Calculated properties

HSE06@PBE predicts that the (11-20) surface of CuPt-ordered InAlP2 (space group R3m) (8.0 Å film) has a calculated minimum direct band gap of 2.459 eV. As measured, In0.5Al0.5P (zincblende random alloy, F-43m) has a smallest direct gap of 2.6 eV (film, low-temperature optical absorption). HSE06@PBE gives a sheet of Bi₂Sb₂Se₃Te₃ (space group No. 8) (2-layer) a calculated minimum direct band gap of 0.635 eV. HSE06@PBE gives the (001) KNaTe surface (space group No. 62) (thickness t = 9.4 Å) a calculated minimum direct band gap of 2.470 eV. PBE0@PBE gives the (010) CaZnF₄ surface (space group No. 65) (thickness t = 10.6 Å) a calculated minimum direct band gap of 7.633 eV. LAK gives the (11-20) surface of Hg4ZnSe5 (space group R3m) (8.5 Å film) a calculated minimum direct band gap of 1.113 eV. DFT-LDA gives the (100) surface of Ga2Al3AsSb4 (space group Imm2) (6.5 Å film) (remark: doubtful: the gap is so narrow that the bands may be crossed or inverted) a calculated minimum direct band gap of 0.297 eV. GLLB-SC gives orthorhombic tridymite (SiO2) (space group C2221) a calculated minimum direct band gap of 9.968 eV. Experimentally, SiO2 (P42/mnm) has an optical gap of 8.75 eV (single crystal, 290 K, optical absorption threshold). HSE06@PBE gives the (010) surface of In2AlP3 (space group Imm2) (12.2 Å film) a calculated minimum direct band gap of 2.296 eV. r2SCAN meta-GGA predicts that the (11-20) surface of GeSi3 (space group P3m1) (7.7 Å film, hydrogen-capped) has a calculated minimum direct band gap of 2.316 eV. HSE06@PBE predicts that the (112̄0) ordered Mg₀.₅Cd₀.₅S surface (space group No. 156) (thickness t = 12.2 Å) has a calculated minimum direct band gap of 3.249 eV. HSE06@PBE gives ordered Mg₀.₅Cd₀.₅Cl₂ (space group No. 12) a calculated minimum direct band gap of 5.450 eV. GGA-PBE gives ordered CdS₀.₈Se₀.₂ (space group No. 44) a calculated minimum direct band gap of 0.954 eV.